{"formula": "Al4PSb3", "sg": "#160", "case": "neutral Al vacancy (site 1 of 4), 32 atoms/cell", "xc": "LDA", "theoretical gap between filled and empty levels [eV]": 0.000}
{"formula": "Ni4PdCo2Fe", "sg": "#115", "xc": "PBEsol+DMFT", "largest lasting moment of a d shell in the paramagnet [μB]": 2.408, "largest instantaneous moment of a d shell [μB]": 2.689}
{"formula": "magnesium metasilicate ilmenite", "case": "Y-for-Mg substitution, site fraction 1/8", "xc": "r2SCAN+D3(BJ)-ATM", "substitution energy [eV]": 3.58}
{"formula": "Sc4SbAs3O12", "sg": "#160", "xc": "HSE12s", "remark": "doubtful: it includes the strain energy of another functional's geometry", "energy of mixing from ScAsO3 and ScSbO3 in the R3m structure [meV/atom]": 2.655}
{"formula": "orthorhombic copper germanium selenide", "case": "Co-for-Cu substitution, 25% Co substitution", "xc": "r²SCAN", "lattice constant a [Å]": 4.040, "lattice constant b [Å]": 11.75, "lattice constant c [Å]": 5.497, "mean distance from the doped site to its 4 nearest neighbours [Å]": 2.389, "change in volume per atom [%]": 0.768}
{"formula": "Sn2AuPd9", "sg": "#123", "case": "neutral Sn antisite on the Pd site (site 1 of 4), 24 atoms/cell", "xc": "r²SCAN", "mean outward shift of the defect site's first shell of neighbours [Å]": 0.001, "largest shift of a host atom [Å]": 0.009}
{"formula": "In3Pt2RhLa3", "sg": "#157", "case": "neutral In vacancy, 27 atoms/cell", "xc": "r²SCAN", "density of states within about 0.4 eV of the Fermi level [states/eV per atom]": 0.693}
{"formula": "RuSr2KO5", "sg": "#71", "case": "(010) face, 6.1-Å-thick slab", "xc": "HSE06", "remark": "not the ground state", "magnetic moment [μB/atom]": 0.33}
{"formula": "La2RuSi", "sg": "R3m", "case": "(11-20) surface, 6.3 Å film", "xc": "r2SCAN+SOC", "work function [eV]": 2.94}
{"formula": "CeTeCl", "sg": "#129", "case": "(001) face, 8.1-Å-thick slab", "xc": "HSE06", "largest spin moment on one atom [μB]": 0.992}
{"formula": "Sc3S2", "sg": "#167", "xc": "HSE06", "theoretical band gap [eV]": 0.00}
{"formula": "mullite-type Al4Bi2O9", "case": "Hg-for-Al substitution (6-fold site), site fraction 1/8", "xc": "r²SCAN", "lattice constant a [Å]": 7.802, "lattice constant b [Å]": 8.360, "lattice constant c [Å]": 5.824, "mean distance from the doped site to its 6 nearest neighbours [Å]": 2.227, "change in volume per atom [%]": 6.046}
{"formula": "BiSb3Se6", "sg": "P21/m", "case": "(100) surface, 11.4 Å film", "xc": "MS1", "ionization potential [eV]": 5.20}
{"formula": "orthorhombic Al6Mn", "case": "Fe-for-Mn substitution, site fraction 1/4", "xc": "optB86b-vdW", "density of states within about 0.4 eV of the Fermi level [states/eV per atom]": 0.311}
{"formula": "CoSn2 (cobalt distannide)", "sg": "#140", "case": "Ti-for-Sn substitution, site fraction 1/16", "xc": "r²SCAN", "density of states within about 0.4 eV of the Fermi level [states/eV per atom]": 0.522}
{"formula": "NaO (sodium peroxide)", "sg": "#71", "case": "(010) face, 19.4-Å-thick slab", "xc": "TASK", "ionization potential [eV]": 3.56}
{"formula": "B2 RuV", "sg": "#221", "case": "Hf-for-vanadium substitution, site fraction 1/16", "xc": "HSEsol", "density of states within about 0.4 eV of the Fermi level [states/eV per atom]": 1.072}
{"formula": "Ni3V2O8", "sg": "Cmce", "xc": "PBEsol+DMFT", "largest lasting moment of a d shell in the paramagnet [μB]": 1.841, "largest instantaneous moment of a d shell [μB]": 1.890}
{"formula": "tetragonal strontium titanate", "sg": "#140", "case": "Te-for-Ti substitution, site fraction 1/8", "xc": "r2SCAN+D3(BJ)-ATM", "substitution energy [eV]": 8.96}
{"formula": "In3GaP4", "sg": "Pmm2", "xc": "HSE06", "theoretical widest gap near the Fermi level [eV]": 1.561, "theoretical gap between filled and empty levels [eV]": 1.561, "experiment": "In0.75Ga0.25P (P63mc): band gap = 1.6 eV (nanostructure, 10 K, photoluminescence assigned to band-to-band emission)"}
{"formula": "GaCuLaCa", "sg": "#216", "case": "(110) face, 10.2-Å-thick slab", "xc": "r2SCAN+SOC", "surface energy [J/m2]": 0.80}
{"formula": "BiPd5Mg", "sg": "#123", "case": "neutral Pd vacancy (10-fold site), 28 atoms/cell", "xc": "r²SCAN", "mean outward shift of the defect site's first shell of neighbours [Å]": -0.034, "largest shift of a host atom [Å]": 0.063}
{"formula": "Cu8Y3Mg", "sg": "#8", "case": "Au-for-Cu substitution (site 3 of 4), site fraction 1/24", "xc": "r2SCAN+SOC", "density of states within about 0.4 eV of the Fermi level [states/eV per atom]": 0.553}
{"formula": "Al2GaInS6", "sg": "#146", "case": "Cd-for-Al substitution (site 1 of 2), site fraction 1/6", "xc": "r²SCAN", "net spin moment of the cell [μB]": 1, "largest spin moment on one atom [μB]": 0.084}